Simulation summary

cubic Co$_{4}$RuW [F$\bar{4}$3m, No. 216] by rMS-RPBEl (remark: doubtful) => ΔH$_{f}$ 0.04 eV per atom
Cd2CrAl3O8 [R-3m], +1.12% shear strain between [11-20] and [0001] by r2SCAN meta-GGA => net spin moment 0.21 μB per atom
orthorhombic Hg$_{2}$MgS$_{2}$Se [Cmc2$_{1}$, No. 36] by DFT (PBEsol) => electron effective mass m* 0.07 m_0
orthorhombic Ga$_{2}$In$_{2}$LuN$_{5}$ [Immm, No. 71] by r2SCAN meta-GGA => calculated VBM–CBM gap 1.14 eV
tetragonal Pb$_{2}$TeSe [P4/mmm, No. 123] by AM05 => calculated VBM–CBM gap 0.00 eV; vs expt.: PbSe0.5Te0.5 (alloy, Fm-3m): band gap 0.3 eV (300 K, optical gap)
InSH [Pm], +1% uniaxial strain along [001] by HSE06+D3 => distance from S to its farthest first-shell neighbor 2.521 Å, average transverse strain -0.088 %
orthorhombic ZnInCsSe$_{2}$ [Cmme, No. 67] by r²SCAN+D4 => V/N 33.3 Å³ per atom
tetragonal Fe$_{3}$Ta$_{2}$Zr [P4/mmm, No. 123], under biaxial strain of +2.4% in the (001) plane, other dimensions fixed by DFT (PBEsol) => avg. in-plane stress (+ = tension) 10.42 GPa
trigonal nickel diselenide [P$\bar{3}$m1, No. 164] by r²SCAN+rVV10 => ΔH$_{f}$ -0.34 eV per atom; vs expt.: NiSe2 (Pa-3): formation enthalpy -108.9 kJ/mol (298 K, quoted from Gmelin's Handbook of Inorganic Chemistry)
orthorhombic CH$_{2}$ClI [Pna2$_{1}$, No. 33], biaxial ε$_{∥}$ = -0.5%, (001) plane by rVV10 => direction-averaged hole mass m$_{h}$ (harmonic mean) 2.595 m_0, energy relative to the unstrained structure 0.032 meV atom⁻¹, avg. in-plane stress (+ = tension) -0.015 GPa
triclinic Pt$_{2}$SnZrSe$_{8}$ [P1, No. 1], biaxial ε$_{∥}$ = -1%, (001) plane by HSE06 hybrid DFT => calculated minimum direct band gap 1.436 eV
monoclinic yttrium(III) oxide, P = 5 GPa by DFT-LDA => electron effective mass m* 1.09 m_0
rhombohedral Pb$_{7}$Se$_{3}$Te$_{4}$ [R$\bar{3}$m, No. 166], ordering with R$\bar{3}$m symmetry, 14% of pairs unlike by r2SCAN meta-GGA => E − E(R3m ordering) 0.459 meV atom⁻¹
monoclinic In$_{3}$NiAg$_{4}$ [P2/m, No. 10] by PET-OMat-S (machine-learned potential) => bulk modulus 73 GPa
rhombohedral Al$_{3}$ScN$_{4}$ [R3m, No. 160] by DFT (PBEsol) => calculated VBM–CBM gap 2.95 eV
BaTiO3 [Amm2], +1.8% shear strain between [001] and [010] by DFT (PBEsol) => energy relative to the unstrained structure 0.321 meV atom⁻¹, shear component of the stress tensor 0.462 GPa